Computed values

DFT-PBE run on TaHf2C3 (space group P-3m1), on the lattice of TaNb2C3 finished: density of states within about 0.2 eV of the Fermi energy = 0.213 states/eV per atom
DFT-r2SCAN run on Al2AsN (space group P-4m2) finished: density of states within about 0.2 eV of the Fermi energy = 0.142 states/eV per atom
DFT-PBE run on ordered PbS0.5Te0.5 (space group P3m1) finished: density ρ = 5.984 g cm⁻³, average nearest-neighbour interatomic distance = 2.918 Å, unit cell dimension a = 5.266 Å, length of lattice vector c = 6.635 Å, ⟨d⟩ from the Pb site to its 4 NNs = 3.036 Å
DFT-PBEsol run on PtPd2Cd (space group C2/m) finished: shortest Pt nearest-neighbour distance = 2.759 Å, longest Pt–X distance (X = first-shell neighbor) = 2.834 Å
DFT-PBEsol run on LiBr, sheet finished: average nearest-neighbour interatomic distance = 2.516 Å, vertical height h between the lowest and highest atoms = 3.076 Å, unit cell dimension a = 4.278 Å
rev-vdW-DF2 run on Ba2ZrTiO6 (space group Fm-3m), under uniaxial strain of -1% in the [110] direction finished: calculated energy band gap = 2.39 eV; vs experimental value: unstrained Ba2ZrTiO6 (alloy, Pm-3m): band gap = 3.3 eV (diffuse reflectance)
DFT-r2SCAN run on LaMn2Ge2 (space group I4/mmm), non-spin-polarized finished: density of states within about 0.4 eV of the Fermi energy = 1.314 states/eV per atom
DFT-PBEsol run on InAl3O6 (space group R3), -1% biaxial strain in the (0001) plane (remark: without LO-TO splitting) finished: highest-frequency Γ mode without LO–TO splitting = 717 1/cm